Calculated properties

Cd4STe3 in I-42m
functional: DFT-PBEsol
remark: doubtful
total (electronic + ionic) dielectric constant: 11.9

Ga₂SiS in No. 122, uniaxial strain ∥ [100]: -1%
functional: r²SCAN+D4
total (electronic + ionic) dielectric constant: 13.7

KAg₃TiSe₄ in No. 215
functional: GAM
total (electronic + ionic) dielectric constant: 7.0

Mg₂CdHgSSe₃ in No. 38
functional: SG4
remark: doubtful
total (electronic + ionic) dielectric constant: 11.0

K₃GeSe₃ in No. 12
functional: DFT-r2SCAN
total (electronic + ionic) dielectric constant: 8.3

SrSb₂SnO₆ in No. 146, 4 GPa
functional: DFT-PBEsol
total (electronic + ionic) dielectric constant: 21.5

Ga₄Te₃SSe₂ in No. 8
functional: DFT-PBEsol
remark: doubtful
total (electronic + ionic) dielectric constant: 9.9

FrRb₃TeSe in No. 24
functional: DFT-r2SCAN
total (electronic + ionic) dielectric constant: 6.1

scheelite-type lutetium orthovanadate in No. 88, (110)-plane biaxial strain: -2.4%
functional: DFT-PBEsol
total (electronic + ionic) dielectric constant: 17.8

calcium hexafluoroplumbate in No. 225, 8 GPa
functional: BLYP
total (electronic + ionic) dielectric constant: 6.7

CsBH4 in F-43m
functional: DFT-PBEsol
total (electronic + ionic) dielectric constant: 5.0

NaGaGeS₄ in No. 82
functional: DFT-PBEsol
total (electronic + ionic) dielectric constant: 8.1

MgCdPt₂O₆ in No. 146
functional: DFT-PBEsol
remark: doubtful
total (electronic + ionic) dielectric constant: 15.0

SrZnC2O6 in R-3
functional: DFT-r2SCAN
total (electronic + ionic) dielectric constant: 11.5

Ba₂SrCaC₄O₁₂ in No. 6
functional: DFT-PBEsol
total (electronic + ionic) dielectric constant: 10.1

MgZnTe₂ in No. 26, (100)-plane biaxial strain: -2.4%
functional: DFT-r2SCAN
total (electronic + ionic) dielectric constant: 8.6

Cs₂SICl₃Br₂ in No. 42
functional: DFT-r2SCAN
total (electronic + ionic) dielectric constant: 9.3

orthorhombic lanthanum tantalate, +2% strain along the [010] axis, no transverse cell relaxation
functional: DFT-PBEsol
total (electronic + ionic) dielectric constant: 47.6
expt.: unstrained LaTaO4 (monoclinic P21/c): static permittivity = 21.2 (ceramic, 300 K, infrared reflectivity fit)

LiYSe₂ in No. 156
functional: DFT-PBEsol
total (electronic + ionic) dielectric constant: 12.7

Cs₂PdF₆ in No. 164, 10 GPa
functional: DFT-r2SCAN
total (electronic + ionic) dielectric constant: 4.7

10H-silicon carbide in No. 156, +1% strain along the [0001] axis, no transverse cell relaxation
functional: DFT-PBEsol
total (electronic + ionic) dielectric constant: 10.7
expt.: unstrained SiC (phase not stated): static permittivity = 10 (at high frequency)

Rb₂SeCl₄I₂ in No. 139
functional: DFT-r2SCAN
total (electronic + ionic) dielectric constant: 11.3

ScIn₂N₃ in No. 44
functional: DFT-r2SCAN
total (electronic + ionic) dielectric constant: 11.8

rhombohedral barium titanium oxide
functional: DFT-r2SCAN
remark: doubtful: two programs disagree under PBEsol
total (electronic + ionic) dielectric constant: 37.8
expt.: static permittivity = 500 (trigonal perovskite, 173 to 203 K, approximate, below 100 MHz)